MgCdZn3O5 in R3m | GGA-PBE | V/N 13.1 Å³ per atom
Sr2ZrRuO6 in P4/mmm | GGA-PBEsol (remark: not the ground state) | V/N 13.1 Å³ per atom
Hf3TiO8 in Immm | PET-OMAD-S (machine-learned potential) | V/N 11.8 Å³ per atom
ordered Hf₀.₅Zr₀.₅O₂ in P-4m2, no. 115 | AM05 | V/N 11.0 Å³ per atom
NiPdSi2 in P21 | GGA-PBEsol | V/N 12.6 Å³ per atom
Nb5MoC3B3 in P3m1 | GGA-PBE | V/N 11.6 Å³ per atom
CuTlO in Pmmm, no. 47 | MACE-MPA-0 (machine-learned potential) | V/N 20.5 Å³ per atom
Ti₂SnBa₃O₉ in P4/mmm, no. 123 | GGA-PBEsol | V/N 13.0 Å³ per atom
β-Sn in I41/amd | r²SCAN | V/N 27.5 Å³ per atom; vs measured: volume = 27.05 Å³/atom (diffraction)
LiCuS in P63/mmc, +3% biaxial strain in the (0001) plane | r²SCAN | V/N 15.2 Å³ per atom
NiCo₃Si₈ in Pm-3m, no. 221 | PET-OMat-S (machine-learned potential) | V/N 12.8 Å³ per atom
tantalum ditelluride (TaTe₂) in R-3m, no. 166, +3% uniaxial deformation along [11-20] | r2SCAN+rVV10 | V/N 28.3 Å³ per atom; vs measured: unstrained TaTe2 (C2/m): volume = 26.32 Å³/atom (diffraction)
AlZr₂Ti in R-3m, no. 166, -1.6% uniaxial deformation along [11-20] | EAM (force field) | V/N 20.5 Å³ per atom
ordered Ta₀.₅Nb₀.₅C in R-3m, no. 166 | DFT-LDA | V/N 10.9 Å³ per atom
Fe₂Mn₃O₆ in P1, no. 1 | PBE+U | V/N 11.7 Å³ per atom
ZnNiSe₂ in R-3m, no. 166 | GGA-PBEsol | V/N 16.5 Å³ per atom
Pb₅C₄Ge in R3m, no. 160, at 5 gigapascals | DFT-LDA | V/N 18.3 Å³ per atom
octalithium plumbate (Li₈PbO₆) in R-3, no. 148 | SevenNet-0 (machine-learned potential) | V/N 9.6 Å³ per atom; vs measured: volume = 9.24 Å³/atom (diffraction)
TiPdSi2 in Pmn21, +3% uniaxial strain along [100] | GGA-PBE | V/N 14.7 Å³ per atom
silicon dioxide (SiO₂) in C2/c, no. 15 | PBE+D3 | V/N 14.3 Å³ per atom; vs measured: volume = 17.22 Å³/atom (diffraction)
ZrSi2O6 in C222, at 8 GPa | rigid-ion Morse (force field) | V/N 16.3 Å³ per atom
ZnGeO2 in P4/nmm | MACE-MPA-0 (machine-learned potential) | V/N 14.8 Å³ per atom
Na3LuV2O8 in P21/c | PBE+U | V/N 14.1 Å³ per atom
MgFe2O4 in I41/amd, +0.8% biaxial strain in the (100) plane | rigid-ion Morse (force field) | V/N 10.4 Å³ per atom; vs measured: unstrained MgFe2O4 (P4122): volume = 9.98 Å³/atom (diffraction)
PNbS₄ in I-4, no. 82 | PBE+D3(BJ) | V/N 23.4 Å³ per atom
Sn₄IrLa₂ in Amm2, no. 38, biaxially strained by +1% in the (010) plane | SevenNet-0 (machine-learned potential) | V/N 27.5 Å³ per atom
SnZrSr₂O₆ in Fm-3m, no. 225 | MACE-MPA-0+D3(BJ) (machine-learned potential) | V/N 14.0 Å³ per atom
Mn₄MgS₆ in R-3, no. 148, biaxially strained by -2.4% in the (0001) plane | PET-OMat-S (machine-learned potential) | V/N 16.8 Å³ per atom
ReMoS₂Se₂ in P-6m2, no. 187, biaxially strained by +1.5% in the (0001) plane | rev-vdW-DF2 | V/N 19.0 Å³ per atom
AlIn₂AsSb₂ in Imm2, no. 44, biaxially strained by +2.4% in the (100) plane | r²SCAN | V/N 31.7 Å³ per atom
HfZr2MoN4 in Pmm2 | GGA-PBEsol | V/N 11.2 Å³ per atom
CdMgSSe in P3m1, at 4 GPa | GGA-PBEsol | V/N 23.7 Å³ per atom